Calculated properties

PBE gives HfNi12Al3 [P4/mmm] a calculated Eg sampled on the k-grid (possibly larger than the full-zone gap, set to 0 when less than 0.1 eV) of 0.00 eV.

PW91 predicts that an atomically thin sheet of bismuth tellurium iodide has a hole conductivity effective mass (directional harmonic mean) of 0.824 m₀ and a mean 2D Young's modulus of 25.08 N/m.

In the lab, HGaO2 (Pnma) at ambient pressure shows a volume of 8.19 Å³/atom (diffraction). PET-OMAD-S (machine-learned potential) gives β-HGaO2 [Pmn21] (at 10 GPa) an average volume per atom of 7.4 Å^3/atom.

PET-OMat-S (machine-learned potential) predicts that PbSnSSe [Amm2] has an average volume per atom of 27.8 Å^3/atom.

As measured, unstrained CdSnO3 (ilmenite, R-3) has a = 5.453, c = 14.96 Å (298 K). As measured, unstrained CdSnO3 (perovskite type, Pnma) has a density of 7.615 g/cm³ (X-ray cell volume). LDA predicts that rhombohedral cadmium metastannate (uniaxial strain ∥ [0001]: +3%) has a lattice parameter a of 5.410 Å, a length of lattice vector c of 15.23 Å, a crystal density of 7.204 g/cm3, a mean nearest-neighbour distance of 2.081 Å, a minimum first-shell distance around Sn of 2.047 Å and a first-shell Sn bond distance (max.) of 2.108 Å.

HSE06@PBE predicts that TaMo2ReS8 [Pmm2] has a calculated lowest direct band-gap energy E_dir of 1.903 eV.

PBE+U gives Na6CuCrF12 [R-3] a lattice parameter a of 9.315 Å and a length of lattice vector c of 11.12 Å.

revPBE+D3(BJ) gives GeSiO4 [P2_1] (ε_biax = +1.6% in the (001) plane, all other strains zero) (remark: doubtful) a hole conductivity effective mass (directional harmonic mean) of 2.886 m₀.